DFT results

| compound | space group | case | method | remark | result | experiment |
|---|---|---|---|---|---|---|
| MnNi2P | Fm-3m | - | r2SCAN | - | average DOS within approximately ±0.2 eV of the Fermi level 0.491 states/eV per atom; Fermi velocity averaged over the Fermi surface 4.162 10⁵ m/s; spin polarization ratio near the Fermi energy 11.03 %; largest single-site spin moment (m_max) 3.639 Bohr magnetons | - |
| SnMoSe4 | P2/m | - | PBE | - | average DOS within approximately ±0.2 eV of the Fermi level 0.540 states/eV per atom | - |
| BaTaO3 | Pm-3m | - | PBEsol | doubtful | average DOS within approximately ±0.2 eV of the Fermi level 0.240 states/eV per atom | - |
| TiTa | P3m1 | at 1.5 gigapascals | PET-OMat-S (machine-learned potential) | - | volume per atom 18 Å³/atom | - |
| ZrSiTe | P4/nmm | -0.5% (100) biaxial strain | r2SCAN+rVV10 | - | calculated electronic band gap 0.0 eV | - |
| NbWSe4 | P-6m2 | +3.6% equibiaxial strain in (0001), other strain components zero | r2SCAN | - | calculated electronic band gap 0.0 eV | - |
| SnSi5 | C2/m | -3% biaxial strain in the (100) plane | LDA | - | unit-cell edge length a 13.29 Å; lattice parameter b 3.828 Å; unit cell dimension c 10.86 Å; density 3.416 g/cm3; average distance from each atom to its closest neighbor 2.344 Å; shortest Si–neighbor distance in the first coordination shell 2.280 Å | - |
| ordered GaP0.4As0.6 | R3m | at the lattice parameters of In5P2As3 | RPBE | - | calculated electronic band gap 0.0 eV | unstrained GaP0.4As0.6 (alloy, F-43m): band gap 1.91 eV (300 K) |
| K4ZnAs2 | R-3m | - | HSE06@PBE | - | calculated electronic band gap 1.4 eV | - |
| Mn3Co6Ga2Ge | P-3m1 | ε_[11-20] = -3%, uniaxial | MACE-MPA-0 (machine-learned potential) | - | E_strain 7.592 meV/atom; uniaxial stress (tension positive) -6.480 GPa | - |
| Hf6CN5 | C2/m | +1.6% strain along [100], no Poisson relaxation | PET-OMAD-S (machine-learned potential) | - | E_strain 4.783 meV/atom; uniaxial stress (tension positive) 7.999 GPa | - |
| Rb2NaFeF6 | Fm-3m | - | PBEsol | - | largest single-site spin moment (m_max) 4.122 Bohr magnetons | - |
| Ba2BiTaO6 | R-3 | +1% uniaxial strain along [1-100] | MACE-MPA-0 (machine-learned potential) | doubtful: the cells may differ in a second way, such as a distortion that only some of them made, so their differences needn't come from the stated change | E_strain 0.216 meV/atom; uniaxial stress (tension positive) 1.007 GPa | - |
| CdZnAsI | R3m | - | PET-OMAD-S (machine-learned potential) | without LO-TO splitting | ω_max(Γ) 258 1/cm | - |
| ordered CdS0.5Se0.5 | P-4m2 | shear strain of +3.6% between the [100] and [001] directions | MACE-MPA-0 (machine-learned potential) | without LO-TO splitting | ω_max(Γ) 227 1/cm | - |
| L12 ScIn3 | - | - | MACE-MPA-0 (machine-learned potential) | - | VRH shear modulus G 25.28 GPa; Young's modulus (Voigt–Reuss–Hill average) 66.02 GPa; elastic stiffness constant C11 83.87 GPa; elastic stiffness constant C12 43.05 GPa; elastic stiffness constant C44 29.17 GPa; isotropic Poisson ratio (VRH) 0.306 | - |